First-principles data

Formula, Space group, System, Theory, Bulk modulus [GPa], measured
tetragonal La3Mg4Y, "P4/mmm, No. 123", -, DFT-r2SCAN, 35, -
Nb3TiC2Ge2, P3m1, -, DFT-HSE06, 199, -
orthorhombic Ag2CdSnSSe3, "Amm2, No. 38", -, PET-OMAD-S (machine-learned potential), 50, -
hexagonal TiZnAl, "P63/mmc, No. 194", -, PET-OMat-S (machine-learned potential), 105, -
orthorhombic V2CoAl, "Immm, No. 71", -, PET-OMat-S (machine-learned potential), 178, -
triclinic RuIrNi3Al5, "P-1, No. 2", P-1 order with 67% unlike pairs, DFT-PBEsol, 166, -
AlPO4, Cmcm, -, DFT-r2SCAN, 138, bulk modulus 118 GPa
hexagonal VRuGa, "P63/mmc, No. 194", on the lattice of VNiGa, PET-OMat-S (machine-learned potential), 290, -
cubic Ag4PbBi, "F-43m, No. 216", -, SevenNet-l3i5 (machine-learned potential), 65, -
NbMoAuAl5, Pmm2, -, DFT-PBEsol, 149, -
InAuSn, I4/mmm, -, MACE-MPA-0 (machine-learned potential), 55, -
trigonal dicesium cerium hexachloride (Cs2CeCl6), "P-3m1, No. 164", -, SG4, 9, -
tetragonal SrPdSn3, "I4mm, No. 107", -, HSE12, 65, -
La2As, I4/mmm, -, MACE-MPA-0 (machine-learned potential), 57, -
tetragonal Mg4RuAg3, "P4/mmm, No. 123", -, DFT-r2SCAN, 81, -
tetragonal V4CrFe3, "P4/mmm, No. 123", -, PET-OMat-S (machine-learned potential), 203, -